Simulation summary

Nb3P4Ta (Pm), +0.5% axial strain in the [001] direction / PET-OMAD-S (machine-learned potential) / energy relative to the unstrained cell 0.194 meV/atom / uniaxial stress, positive in tension 0.703 GPa
AsCr4LiO8 (I-4m2) / PET-OMat-S (machine-learned potential) (remark: doubtful) / volume 11 Å³ per atom
In2Ga2SSe3, sheet, +1.5% biaxial strain in its plane / PBE (remark: doubtful) / hole mass (harmonic mean over directions) 2.542 m_e
NPY2 (P4/mmm) / r2SCAN / elastic constant C44 74.77 GPa / Poisson's ratio (Hill average) 0.198 / longitudinal speed of sound in a polycrystal 6.789 km/s / transverse speed of sound in a polycrystal 4.166 km/s / elastic Debye temperature 512.8 K
InGa2AlP4 (Cm), +3% shear strain between [010] and [001] / GFN1-xTB (tight binding) / energy relative to the unstrained cell 2.276 meV/atom / shear stress 1.066 GPa
theta-Al2O3 (C2/m), +1.6% uniaxial strain along [010] / AM05 / electron effective mass 0.38 electron masses
ReS4W (P-6m2), P = 1 GPa / rev-vdW-DF2 / change in volume -2.240 %
AsCu2Mn2Sb (P21/m) / SevenNet-0 (machine-learned potential) (remark: without LO-TO splitting) / highest zone-center phonon 220 cm⁻¹
NiPt3Si4 (R3) / MACE-MPA-0 (machine-learned potential) / formation energy -0.4 eV per atom
Co5Ag6Ni (P3m1) / PET-OMat-S (machine-learned potential) / formation energy 0.3 eV per atom
As2Ga4PSb (Pm) / PBE / lowest optical phonon at the zone centre (negative if imaginary) 46.94 cm⁻¹
Ba2F10Mg2Mn (C2/m) / PBE+U / magnetic moment 0.0 μB per atom
YGe2SbTe5 (P3m1), +0.8% uniaxial strain along [0001] / rev-vdW-DF2 / lattice constant a 4.267 Å / lattice constant c 17.35 Å / density 6.035 g/cm³ / mean distance to the nearest neighbour 2.981 Å / shortest distance from Te to its first shell of neighbours 2.928 Å / longest distance from Te to its first shell of neighbours 3.272 Å
GeKNiO4 (Cc) / r2SCAN / magnetic moment 0.0 μB per atom
berndtite (tin disulfide) (P-3m1), -3.6% isotropic strain within the (0001) plane / GW (G0W0@PBE) / theoretical smallest direct gap 2.738 eV; vs experimental value: unstrained SnS2 (CdI2 type (C6), P-3m1): smallest direct gap 2.88 eV (direct transition, optical absorption)
L12 InPt3 (Pm-3m) / PBEsol / lattice constant a 3.993 Å / density 18.26 g/cm³ / mean distance to the nearest neighbour 2.823 Å; vs experimental value: a = 3.99 Å (Cu3Au type), density 18.33 g/cm³ (yixunite)
SnSiC2 (P3m1) / HSE06@PBE / theoretical band gap 1.9 eV
Ba2O6SnTa (P4/mmm), +2.4% (100) biaxial strain, out-of-plane dimension fixed / PBE / density of states within about 0.2 eV of the Fermi level 0.090 states/eV per atom
B2 CuPd (Pm-3m) / EAM (force field) / volume 14 Å³ per atom; vs experimental value: volume 13.34 Å³/atom (diffraction)
GaInSe2, 2D sheet / PBEsol / electron affinity 4.1 eV
HfNb2N3 (P4/mmm), at 1.5 GPa / PBEsol / density of states within about 0.4 eV of the Fermi level 0.433 states/eV per atom
TiZrO4 (R-3m), at 10 GPa / r2SCAN / volume 10 Å³ per atom
L12 Ni3Pt (Pm-3m), P = 2 GPa / PBE / magnetic moment 0.6 μB per atom; vs experimental value: Ni3Pt (Cu3Au type (L1_2), ordered, Pm-3m) at ambient pressure: saturation moment per atom 0.38 μB (annealed, ordered; extrapolated to 0 K)
TaMo2ReS8 (Pmm2), -1% biaxial strain in the (010) plane / r2SCAN+D3(BJ) / longest distance from S to its first shell of neighbours 2.430 Å / strain normal to the (010) plane 0.126 %
AgAu (P-6m2) / PET-OMat-S (machine-learned potential) / formation energy 0.0 eV per atom; vs experimental value: Ag0.5Au0.5 (alloy, Fm-3m): formation enthalpy -0.95 kcal/mol, or -0.0412 eV/atom (solid solution)
Au3Co3Sn2 (R-3m) / PBEsol / magnetic moment 0.4 μB per atom
Co9Ni2Pt (P4/mmm) / r2SCAN+rVV10 / density of states within about 0.4 eV of the Fermi level 0.857 states/eV per atom / spin polarisation near the Fermi level -67.62 % / largest spin moment on one atom 1.976 μB
Fe4Ni (I4/mmm) / vdW-DF-C09 / magnetic moment 2.2 μB per atom; vs experimental value: Fe0.8Ni0.2 (alloy): saturation moment per atom 2.22 μB
AgF6Na5 (P2/m), +1.6% axial strain in the [100] direction / PBE / theoretical smallest direct gap 2.578 eV
GeTiZr (Cmcm), +2.4% (001) biaxial strain, out-of-plane dimension fixed / r2SCAN+SOC / density of states at the Fermi level 1.235 states/eV per atom
CoO6Sr2V (P4/mmm) / PBEsol / density of states within about 0.2 eV of the Fermi level 0.414 states/eV per atom / spin polarisation near the Fermi level -57.93 % / largest spin moment on one atom 1.586 μB
C4CrNbTi6 (P-6m2) / PET-OMat-S (machine-learned potential) / bulk modulus 184 GPa